r2SCAN+D3(BJ) gives a sheet of InGaSe2 (P63mc) (1 layer) a computed VBM–CBM gap of 2.03 eV.
MACE-MPA-0 (machine-learned potential) predicts that TaNb3 (Fm-3m) has a cell volume per atom of 18.3 Å³ per atom.
PBE predicts that Ga2Al2N3As (No. 156) has a D(E) averaged from about 0.4 eV below to about 0.4 eV above EF of 0.128 states/eV per atom.
PBE+D3(BJ) predicts that a sheet of ordered Sb2Se1.5Te1.5 (No. 8) (1 layer thick) (remark: doubtful) has an electron affinity (EA) of 4.64 eV.
LDA predicts that 1T-chromium ditelluride has a net magnetic moment μ of 0.81 μB/atom. In the lab, it shows a saturation moment per atom of 0.5667 μB.
HSE06@PBE predicts that a sheet of SnPtS2Se2 (No. 6) (2-layer stack) (remark: doubtful) has an electron affinity (EA) of 4.28 eV.
PBE+D3 predicts that CdSnPSb(11-20) (No. 160) (film thickness 4.4 Å) has an ionization energy of 5.23 eV.
PBE gives HfPdSi (No. 62) an a-axis length of 6.594 angstrom, a b-axis lattice constant of 3.892 angstrom and a lattice constant c of 7.603 angstrom. Measurements on it find a = 6.57, b = 3.874, c = 7.565 Å (diffraction, on the paper's own axes).
PBEsol predicts that the v_Al× defect (10-fold site) in PtCuAl4 (No. 166) (pure-element reservoirs, 24-atom supercell) (remark: doubtful) has a formation enthalpy of 2.27 eV.
LAK predicts that B substituting for N (next to 3 Mo and 3 W) in WMo3N4 (P-3m1) (1 in 16) has a D(E) averaged from about 0.4 eV below to about 0.4 eV above EF of 0.343 states/eV per atom.
PBEsol predicts that TaNb2CN2(001) (No. 71) (film thickness 9.4 Å) has an E_vac − EF of 3.48 eV.
PBEsol gives a sheet of NbSTe (remark: doubtful) an E_vac − EF of 4.99 eV.
RPBE predicts that a (110) film of W (tungsten) (around 11 angstroms thick, outermost tungsten swapped out for titanium) has a D(E) averaged from about 0.2 eV below to about 0.2 eV above EF of 1.097 states/eV per atom, a DOS spin polarization near EF of -0.97 % and a largest local spin magnetic moment μ_spin of 0.239 Bohr magnetons.
LDA predicts that the v_Co× defect in Co2CrSi (No. 225) (32 atoms per supercell) has a D(E) averaged from about 0.4 eV below to about 0.4 eV above EF of 0.838 states/eV per atom, a DOS spin polarization near EF of 58.07 %, a total spin moment ms of the cell of 28.99 Bohr magnetons and a largest local spin magnetic moment μ_spin of 1.902 Bohr magnetons.
PET-MAD-S 1.6 (machine-learned potential) predicts that ordered Mg3Sb1.5As0.5 (No. 8) (remark: doubtful: the cell and its end members may not have kept one structure) has a mixing enthalpy with respect to P-3m1 Mg3Sb2 and P-3m1 Mg3As2 of 15.60 meV per atom.
PBEsol gives the v_B× defect (site 2 of 2) in BP (boron phosphide) (No. 187) (36 atoms per supercell) a computed maximum bandgap in the neighbourhood of the Fermi energy of 0.384 eV and a computed E_gap (HOMO-LUMO) of 0.000 eV. Measurements on undoped BP (F-43m) find a band gap of 2.1 eV (indirect).